Simulation summary

Crystal; Space group; System; Functional; Remark; Result; lab value
bct Sn; I4/mmm; -; PBEsol; -; "density 7.542 g/cm³; mean distance to the nearest neighbour 3.255 Å; lattice constant a 3.936 Å; lattice constant c 3.374 Å; mean distance from the Sn site to its 14 nearest neighbours 3.466 Å"; "a = 3.182, c = 5.831 Å (diffraction); Sn (β (white), I41/amd): density 7290 kg/m³ (293 K)"
InPb₃; Fm-3m, no. 225; -; PBEsol; -; density of states within about 0.2 eV of the Fermi level 0.606 states/eV per atom; -
Al2AsSb; R3m; -0.8% biaxial strain in the (0001) plane; PBE; -; "hole mass (harmonic mean over directions) 0.185 m_e; energy relative to the unstrained cell 1.386 meV/atom; mean in-plane stress, positive in tension -1.017 GPa"; -
Tl2SnCl6; Fm-3m; on the lattice of K2SnCl6; PBE0@PBE; -; theoretical band gap 4.4 eV; -
ordered Pt₂Ge₁.₅Si₁.₅; P-6m2, no. 187; -; PET-MAD-S 1.6 (machine-learned potential); -; volume 17 Å³ per atom; -
ordered BaZr₀.₅Ti₀.₅O₃; Fm-3m, no. 225; -; PBE; doubtful: it includes the strain energy of another functional's geometry; formation energy -3.1 eV per atom; -
GdBi; Fm-3m, no. 225; -1.6% (111) biaxial strain; PET-OMat-S (machine-learned potential); -; volume 33 Å³ per atom; -
Ti₁₂BCSi₄; P-62m, no. 189; -; PBE+rVV10L; -; density of states within about 0.4 eV of the Fermi level 0.619 states/eV per atom; -
GeBi₂Te₄; I-4m2, no. 119; -; RPBE; doubtful: it includes the strain energy of another functional's geometry; formation energy 0.0 eV per atom; GeBi2Te4 (R-3m): formation enthalpy -149.8 kJ/mol, or -0.2218 eV/atom (powder, 298 K, EMF of concentration cells)
fluorite ThO₂; -; +2% (001) biaxial strain; r2SCAN; without LO-TO splitting; highest zone-center phonon 461 cm⁻¹; ThO2 (Fm-3m): highest zone-centre phonon 466 cm⁻¹ (by Raman spectroscopy, on a single crystal)
ordered In₀.₅Ga₀.₅P₀.₇₅Sb₀.₂₅; Pm, no. 6; -; PET-MAD-S 1.6 (machine-learned potential); -; bulk modulus 61 GPa; -
Zn4S3O; P3m1; -1% biaxial strain in the (0001) plane; PBE+D3(BJ); -; volume 18 Å³ per atom; -
Ga4AlP5; I-4; -; PBEsol; -; "density 3.794 g/cm³; mean distance to the nearest neighbour 2.356 Å; lattice constant a 8.607 Å; lattice constant c 5.444 Å; mean distance from the P site to its 4 nearest neighbours 2.357 Å"; -
Cr₃Si; Pm-3n, no. 223; -2% (110) biaxial strain; r2SCAN; -; "density of states within about 0.2 eV of the Fermi level 0.628 states/eV per atom; energy relative to the unstrained cell 15.95 meV/atom; mean in-plane stress, positive in tension -11.79 GPa"; -
Re₃SSe₄Te; Cm, no. 8; -; r2SCAN+rVV10; -; density of states within about 0.2 eV of the Fermi level 0.387 states/eV per atom; -
Ir2Pd3; Immm; +3.6% shear strain between [001] and [100]; MACE-MPA-0 (machine-learned potential); -; "energy relative to the unstrained cell 3.394 meV/atom; shear stress 2.038 GPa"; -